Calculated properties

Task: estimate the HSE06 hybrid DFT result for Cu2In2SeS3 (space group C2, No. 5).
Answer: computed smallest valence-to-conduction band separation at the same k-point 1.18 eV, computed SOC-corrected band gap 1.17 eV, ρ 4.94 g/cm³ and ΔE vs. competing phases 4 meV atom⁻¹
As measured, CuInSe0.5S1.5 (alloy, I-42d) has a band gap of 1.33 eV (film, 295 K, optical transmission).

Task: estimate the r²SCAN+rVV10 result for TaPtTe5 (space group Cmcm, No. 63).
Answer: bulk modulus B 37 GPa

Q: What does r2SCAN meta-GGA give for Fe6CoGe (space group R3m, No. 160)?
A: The magnetic moment is 2.15 μB per atom.

Q: What does optB86b-vdW give for BiGa7P8Se32 (space group I222, No. 23)?
A: The ρ is 4.31 g/cm³.

Task: estimate the DD-RSH-CAM result for chalcopyrite CuBSe2 (space group I-42d).
Answer: computed band gap energy Eg from DD-RSH-CAM 2.62 eV

Task: estimate the HSE06 hybrid DFT result for MgCd2ZnSe4 (space group I-4, No. 82).
Answer: computed smallest valence-to-conduction band separation at the same k-point 2.23 eV

Q: What does r²SCAN+rVV10 give for a (221)-oriented surface of ThWB4 (space group Cmmm, No. 65)?
A: The electron work function is 3.76 eV.

Q: What does a learned potential (on structures that it relaxed and DFT didn't) give for Ca2Hf7O16 (space group R-3, No. 148) (ion: O, by: vacancy, directions: 3)?
A: The MLIP migration energy for three-dimensional vacancy-mediated O diffusion is 2.12 eV.